{"formula": "wurtzite MgO", "sg": "P63mc", "case": "(10-10) surface, 11.4 Å film", "expt.": "MgO (Fm-3m): electron affinity = 1 eV", "xc": "DFT (PBEsol)", "electron affinity χ [eV]": 2.6}
{"formula": "zinc-blende BP(110) surface", "case": "7.9-Å-thick slab", "xc": "DFT (PBE)", "electron affinity χ [eV]": 5.1}
{"formula": "ordered Hf0.5Ti0.5S2", "sg": "P2/m, No. 10", "case": "nanosheet, 2-layer-thick film", "xc": "optB88-vdW", "electron affinity χ [eV]": 6.0}
{"formula": "InP(110) surface", "case": "18.7-Å-thick slab", "expt.": "electron affinity = 4.4 eV ((110) face, derived from the photoelectric threshold)", "xc": "WC", "electron affinity χ [eV]": 4.3}
{"formula": "LiGaS2", "sg": "P-3m1", "case": "(10-10) surface, 18.3 Å film", "xc": "PW91", "electron affinity χ [eV]": 5.0}
{"formula": "MoSeTe", "sg": "P-3m1, No. 164", "case": "nanosheet, layer count 1", "xc": "HSE06@PBE", "remark": "doubtful", "electron affinity χ [eV]": 3.1}
{"formula": "SnCdO3(001) surface", "sg": "Pnma, No. 62", "case": "11.1-Å-thick slab", "xc": "DFT (PBE)", "electron affinity χ [eV]": 6.0}
{"formula": "ordered In0.25Ga0.75As0.75Sb0.25(010) surface", "sg": "Cm, No. 8", "case": "10.4-Å-thick slab", "xc": "TPSS", "electron affinity χ [eV]": 4.1}
{"formula": "ordered As2S1.5Se1.5", "sg": "Cm, No. 8", "case": "nanosheet, 2-layer-thick film", "xc": "PBEsol+D3(BJ)", "remark": "doubtful", "electron affinity χ [eV]": 4.6}
{"formula": "SnCd2O4", "case": "(010)-oriented film, ~10 Å thick, outermost Cd replaced by Ge", "xc": "SCAN", "electron affinity χ [eV]": 4.5}
{"formula": "rhombohedral Al4C3", "sg": "R-3m", "case": "(11-20) surface, 8.3 Å film", "xc": "r2SCAN+D3(BJ)", "electron affinity χ [eV]": 3.7}
{"formula": "ordered InSe0.75S0.25", "sg": "Cm, No. 8", "case": "nanosheet, layer count 1", "xc": "PBE+D3(BJ)", "remark": "doubtful", "electron affinity χ [eV]": 4.3}
{"formula": "zinc-blende MgTe(110) surface", "case": "16.1-Å-thick slab", "xc": "HSE06 hybrid DFT", "electron affinity χ [eV]": 3.2}
{"formula": "ordered Ga0.5Al0.5N(11-20) surface", "sg": "P3m1, No. 156", "case": "9.5-Å-thick slab", "xc": "DFT-LDA", "electron affinity χ [eV]": 3.9}
{"formula": "3C-SiC(110) surface", "sg": "F-43m, No. 216", "case": "H-terminated 15.4 Å slab", "xc": "DFT (PBEsol)", "electron affinity χ [eV]": 3.5}
{"formula": "TlYS2", "sg": "R-3m", "case": "(11-20) surface, 7.9 Å film", "xc": "HSE06@PBE", "electron affinity χ [eV]": 2.7}
{"formula": "ordered W0.75Mo0.25S1.75Te0.25", "sg": "Cm, No. 8", "case": "nanosheet, 2-layer-thick film", "xc": "WC", "remark": "doubtful", "electron affinity χ [eV]": 3.7}
{"formula": "NbLaBa2O6(010) surface", "sg": "C2/m, No. 12", "case": "6.1-Å-thick slab", "xc": "PW91", "electron affinity χ [eV]": 2.4}
{"formula": "BiSbTe3", "case": "sheet", "xc": "rSCAN", "electron affinity χ [eV]": 4.4}
{"formula": "CdGeAs2", "case": "(110)-oriented film, thickness ≈ 8 Å, indices referred to the ordered cell", "xc": "DFT (PBEsol)", "electron affinity χ [eV]": 4.4}
{"formula": "Sn3NiO4", "case": "nanosheet", "xc": "HSE06 hybrid DFT", "remark": "doubtful", "electron affinity χ [eV]": 3.4}
{"formula": "ordered Ga0.4In0.6As(11-20) surface", "sg": "R3m, No. 160", "case": "6.3-Å-thick slab", "xc": "r2SCAN meta-GGA", "electron affinity χ [eV]": 4.5}
{"formula": "Ge5Si(010) surface", "sg": "Imm2, No. 44", "case": "H-terminated 12.1 Å slab", "xc": "DFT (PBE)", "electron affinity χ [eV]": 3.8}
{"formula": "BiSnSbTe4", "sg": "R3m, No. 160", "case": "nanosheet, 2-layer-thick film", "xc": "HSE03", "remark": "doubtful", "electron affinity χ [eV]": 4.4}